Computed values

- ZrGeO4 (zirconium germanate) (I4_1/a), Ag_Ge center, 1 in 4: DD-r2SCANH computed widest gap in the density of states around EF 3.219 eV, computed HOMO-LUMO gap 2.547 eV, net magnetic moment of the simulation cell (spin only) 1 μ_B, maximum local spin moment 0.313 μ_B
- Cs4Al4AsTe7 (P1), close pair: HSE12s computed widest gap in the density of states around EF 2.425 eV, computed HOMO-LUMO gap 2.425 eV
- CuHg2GaTe4 (I-42m), Ag_Cu center, 1 in 4: M06 computed widest gap in the density of states around EF 1.091 eV, computed HOMO-LUMO gap 1.091 eV
- In2PAs (Pmm2), v_P[0] center (site 2 of 3), 32-atom cell: r2SCAN0 computed widest gap in the density of states around EF 0.442 eV, computed HOMO-LUMO gap 0.000 eV
- kesterite CZGS (I-4), P_Ge center, 1 in 5: r2SCAN+rVV10 computed widest gap in the density of states around EF 0.462 eV, computed HOMO-LUMO gap 0.023 eV; vs experiment: undoped Cu2ZnGeS4 (I-4): band gap 2.11 eV (10 K, optical transmission)
- RhPoBr, v_Br[0] center in a sheet, 36-atom cell: DFT-LDA computed widest gap in the density of states around EF 0.585 eV, computed HOMO-LUMO gap 0.000 eV
- LiNbO3-type magnesium metatitanate (R3c), Cd_Ti center, 1 in 8: DFT (PBEsol) computed widest gap in the density of states around EF 2.815 eV, computed HOMO-LUMO gap 0.329 eV; vs experiment: undoped MgTiO3 (R-3): band gap 3.7 eV (298 K)
- MgAc2O4 (I4/mmm), N_O center (next to 2 Mg), 1 in 20: TASK (remark: doubtful) computed widest gap in the density of states around EF 1.978 eV